First-principles data

rhombohedral tungsten(III) chloride (WCl3) in #148 by r²SCAN+U+rVV10 -> volume per atom 24 A^3/atom
orthorhombic Ni(CN)2 in #63 by r²SCAN+rVV10 -> volume per atom 14 A^3/atom
hexagonal Mo2Cr3Si in #194 by DFT-r2SCAN -> volume per atom 13 A^3/atom
tetragonal CsCu2F7 in #123 by DFT-r2SCAN -> volume per atom 15 A^3/atom
rhombohedral La2GeI2 in #166 by r²SCAN+rVV10 -> volume per atom 37 A^3/atom; vs measured: volume 37.51 Å³/atom (diffraction)
orthorhombic manganese carbodiimide (MnCN2) in #22 by DFT-r2SCAN -> volume per atom 14 A^3/atom
monoclinic AcBC2N2 in #11 by DFT-r2SCAN -> volume per atom 14 A^3/atom
monoclinic Al3PSe3 in #7 by DFT-HSE06 -> volume per atom 24 A^3/atom
tetragonal K4CdO2F2 in #139 by r²SCANh -> volume per atom 20 A^3/atom
AgTe in Pmmn by DFT-r2SCAN -> volume per atom 27 A^3/atom; vs measured: AgTe (Pnma): volume 25.74 Å³/atom (diffraction)
tetragonal LiNiCrF6 in #102 by r²SCAN+U -> volume per atom 11 A^3/atom
VMnRu2 in Fm-3m by DFT-PBE -> volume per atom 14 A^3/atom
tetragonal Na3AuTe in #129 by DFT-r2SCAN -> volume per atom 28 A^3/atom
RhCd2H in P4/mmm by DFT-r2SCAN -> volume per atom 17 A^3/atom
rhombohedral Ca2BiIrO6 in #148 by DFT-r2SCAN -> volume per atom 14 A^3/atom
rhombohedral Rh5Be4Ge in #166 by DFT-r2SCAN -> volume per atom 11 A^3/atom